Computed values

## Fe3Co7 (201) [C2/m, monoclinic]
r2SCAN+rVV10 results
workfunction: 4.48 eV

## ThTl3 (111) [Pm-3m, cubic]
r2SCAN results
workfunction: 3.70 eV

## Th3In2C [P4132], (310) surface
r2SCAN results
workfunction: 3.33 eV

## rhombohedral elemental bismuth (02-21)
r2SCAN+rVV10 results
workfunction: 4.22 eV
expt.: Bi (R-3m): work function = 4.22 eV (relatively uncertain, photoemission)

## La2Pd2Al [C2/c], (110) surface
r2SCAN results
workfunction: 2.33 eV

## Ba2TbWO6 (111) [Fm-3m, cubic]
r2SCAN results
workfunction: 2.99 eV

## TbMn4Si2 (061) [Cmmm, orthorhombic]
r2SCAN results
workfunction: 3.76 eV

## Sc5Sb4Se [Immm], (010) surface
r2SCAN+rVV10 results
workfunction: 3.93 eV

## VCo (111) [Fd-3m, cubic]
r2SCAN results
workfunction: 3.64 eV

## hexagonal close-packed elemental ruthenium (10-11)
r2SCAN results
workfunction: 4.95 eV
expt.: Ru (hexagonal close packed, P63/mmc): work function = 4.71 eV

## Ta2NiAs (001) [P2_1/m, monoclinic], no spin
PBEsol results
workfunction: 3.65 eV

## Mn2Co (131) [Cmcm, orthorhombic]
r2SCAN results
workfunction: 4.68 eV

## Ce5Hf2O12 (11-2) [C2/m, monoclinic]
r2SCAN results
workfunction: 3.10 eV

## CrAs (chromium monoarsenide) [P6_3/mmc, hexagonal], (11-23) facet
r2SCAN results
workfunction: 4.56 eV

## YRh4Ge2 (001) [Pnma, orthorhombic]
r2SCAN results
workfunction: 4.32 eV

## ScPt2In2 (100) [Pmmn, orthorhombic]
r2SCAN+rVV10 results
workfunction: 4.28 eV

## Ba2MnZn2Sb2O2 (116) [I4/mmm, tetragonal]
r2SCAN results
workfunction: 2.70 eV

## Nb2C (niobium hemicarbide) [P-3m1, trigonal], (01-13) facet
r2SCAN results
workfunction: 3.84 eV

## Y3SiTe2 [Immm], (103) surface
r2SCAN+rVV10 results
workfunction: 3.23 eV

## YNi4Ge2 (201) [P4_2/mnm, tetragonal], no spin
r2SCAN results
workfunction: 4.11 eV

## Pd5Al3 [Pbam], (010) surface
r2SCAN results
workfunction: 4.39 eV

## Pd8Ge2Si (010) [C2/m, monoclinic]
r2SCAN results
workfunction: 4.77 eV

## Hf4CuSi4 (11-2) [C2/m, monoclinic]
r2SCAN results
workfunction: 4.41 eV

## Mg7In5 [Cmmm], (061) surface
r2SCAN results
workfunction: 3.77 eV

## Mn3Co4Al (314) [I4/mmm, tetragonal]
r2SCAN results
workfunction: 4.26 eV

## Fe8Al2Ge [C2/m], (10-1) surface
r2SCAN results
workfunction: 4.18 eV

## A15 V3Si [Pm-3n], (100) surface
PBEsol results
workfunction: 4.05 eV
expt.: V3Si (A15 (beta-tungsten structure), Pm-3n): work function = 4.4 eV ((001) face, previous measurement quoted)

## CaRhAl [Pbcm], (100) surface
r2SCAN results
workfunction: 2.52 eV

## AcHf2N3 (0001) [P-3m1, trigonal]
r2SCAN results
workfunction: 3.09 eV

## In3Te4 (0001) [R-3m, rhombohedral]
r2SCAN+rVV10 results
workfunction: 5.06 eV

## HfZnAl2 (132) [Cmcm, orthorhombic]
r2SCAN results
workfunction: 4.05 eV

## A15 Zr3Sn (221)
r2SCAN results
workfunction: 3.64 eV